formula  symmetry  system  theory  remark  highest phonon wavenumber at q = 0 (without LO–TO splitting) [cm-1]  measured
Au4InBi  No. 146  +1.5% uniaxial strain parallel to [0001]  PET-MAD-S 1.6 (machine-learned potential)  without LO-TO splitting  165  -
indium suboxide (In2O)  No. 224  -  r²SCAN  without LO-TO splitting  326  -
Ir2Cu  No. 140  -  MACE-MPA-0 (machine-learned potential)  without LO-TO splitting  408  -
niobium(V) oxide (Nb2O5)  No. 59  +2% uniaxial strain parallel to [001]  CHGNet 0.3.0 (machine-learned potential)  without LO-TO splitting  866  unstrained Nb2O5 (H, P2/m): highest zone-centre phonon = 995 cm⁻¹ (298 K)
titanium nitride (TiN)  No. 225  in the unit cell of HfN  GGA-PBEsol  without LO-TO splitting  312  -
chromium tantalate (CrTaO4)  No. 31  -  PET-OMat-S (machine-learned potential)  without LO-TO splitting  789  -
WMoSe4  -  freestanding sheet, uniaxial strain of +1.6% parallel to the shortest primitive vector  GFN1-xTB (tight binding)  without LO-TO splitting  306  -
tetragonal rutile tin dioxide  -  +3% uniaxial strain parallel to [001]  GGA-PBE  without LO-TO splitting  715  unstrained SnO2 (rutile, P42/mnm): highest zone-centre phonon = 776 cm⁻¹ (single crystal, B2g, Raman)
Ga7Sb4As3  No. 160  -  PET-OMAD-S (machine-learned potential)  without LO-TO splitting  248  -
2H-copper gallium oxide  No. 194  biaxially strained by +2% in the (0001) plane  GGA-PBE  without LO-TO splitting  708  unstrained CuGaO2 (rhombohedral delafossite, R-3m): highest zone-centre phonon = 729 cm⁻¹ (Raman spectroscopy)
AgYS2  No. 166  -  GGA-PBEsol  without LO-TO splitting  273  -
Hf2ZrSe6  No. 162  under 1.5 GPa  r²SCAN+rVV10  without LO-TO splitting  238  -
Ga2AlP2Sb  No. 156  -  SevenNet-0 (machine-learned potential)  without LO-TO splitting  380  -
TaRuO4  P21/c  -  MACE-MPA-0 (machine-learned potential)  without LO-TO splitting  693  -
Sb2SSeTe  No. 160  biaxially strained by -0.75% in the (0001) plane  PBE+D3(BJ)  without LO-TO splitting  234  -
ScGa2AlO6  No. 146  -  MACE-MPA-0 (machine-learned potential)  without LO-TO splitting  657  -
half-Heusler VFeSb  -  in the unit cell of NbFeSb  MACE-MPA-0 (machine-learned potential)  without LO-TO splitting  189  -
zinc-blende InSb  F-43m  -  DFT-LDA  without LO-TO splitting  178  highest zone-centre phonon = 179.5 cm⁻¹ (300 K, THz-TDS and far-FTIR reflectivity)
Ti4CN3  No. 12  -  GFN1-xTB (tight binding)  without LO-TO splitting  538  -
Al3PAs2  No. 44  +2% [100] uniaxial strain, lateral dimensions fixed  GGA-PBE  without LO-TO splitting  401  -
BaLaTi2O6  No. 225  -  DFT-LDA  without LO-TO splitting  767  -
PtS2  P-3m1  -1% biaxial strain in the (0001) plane  GFN1-xTB (tight binding)  without LO-TO splitting  245  PtS2 (P-3m1): highest zone-centre phonon = 343 cm⁻¹ (film, Raman)
antifluorite rubidium selenide  No. 225  -  PET-MAD-S 1.6 (machine-learned potential)  without LO-TO splitting  100  -
molybdenum diselenide (MoSe2)  -  freestanding sheet  DFT-LDA  without LO-TO splitting  360  -
Co3Ir2Si10  No. 12  -  MACE-MPA-0 (machine-learned potential)  without LO-TO splitting  373  -
MoMn6Co  No. 187  -  MACE-MPA-0 (machine-learned potential)  without LO-TO splitting  187  -
SnPtSe2S2  -  freestanding sheet  GGA-PBEsol  without LO-TO splitting  327  -
Mn3Fe5  No. 35  -  MEAM (force field)  without LO-TO splitting  270  -
Cu3PdN  No. 221  -  GGA-PBE  without LO-TO splitting  574  -
2H-NbS2  P63/mmc  at 8 GPa  PBE+D3(BJ)  without LO-TO splitting  428  NbS2 (3-layer polytype, R3m) at ambient pressure: highest zone-centre phonon = 450 cm⁻¹ (Raman spectroscopy)
Ga3P2As  No. 156  in the unit cell of Al3P2As  DFT-LDA  without LO-TO splitting  364  -
WSeTe  P-3m1  -1% biaxial strain in the (0001) plane  rev-vdW-DF2  without LO-TO splitting  278  -